We ran MACE-MPA-0 (machine-learned potential) on calcite-type nitrate of soda (at a pressure of 2.5 GPa) and found that its mean atomic volume is 12.2 Å³/atom. In the lab, NaNO3 (R-3c) at ambient pressure shows a volume of 12.28 Å³/atom (diffraction).
When B2 YZn (ε_[001] = -1.5%, uniaxial) is calculated with r²SCAN, the mean atomic volume is 22.6 Å³/atom. Experiment gives unstrained YZn (Pm-3m) a volume of 22.56 Å³/atom (diffraction).
When B₂NAs [P4̄m2, tetragonal] (ε_[110] = -3%, uniaxial) is calculated with GFN1-xTB (tight binding), the mean atomic volume is 9.4 Å³/atom.
We ran PBE on zinc monoselenide (+1% equibiaxial strain in (001)) and found that its mean atomic volume is 23.8 Å³/atom. Measurements on unstrained ZnSe (F-43m) find a volume of 22.76 Å³/atom (diffraction).